According to HSE06, Rh3Ir (Pm-3m) has a volume per atom of 13.6 A^3/atom.
At the PBEsol level, KCN (Pmmn) shows a volume per atom of 22.2 A^3/atom.
At the r2SCAN level, GaAl4BAs6 (Cm, #8) shows a volume per atom of 21.3 A^3/atom.
At the PET-OMat-S (machine-learned potential) level, B5P2AsBi2 (C2, #5) (under 10 GPa) shows a volume per atom of 14.2 A^3/atom.
According to PBEsol, NiAl2 (I4/mcm) has a volume per atom of 13.6 A^3/atom.
According to PET-MAD-S 1.6+D3(BJ) (machine-learned potential), ordered In1.5Ga0.5NAs (Cm, #8) has a volume per atom of 19.6 A^3/atom.
According to PBEsol, CaCuF6 (R-3, #148) (+1.6% equibiaxial strain in (0001)) has a volume per atom of 13.5 A^3/atom.
At the PBEsol level, ZnTe (P6422, #181) shows a volume per atom of 25.1 A^3/atom. When ZnTe (F-43m) is measured, the volume is 28.22 Å³/atom (diffraction).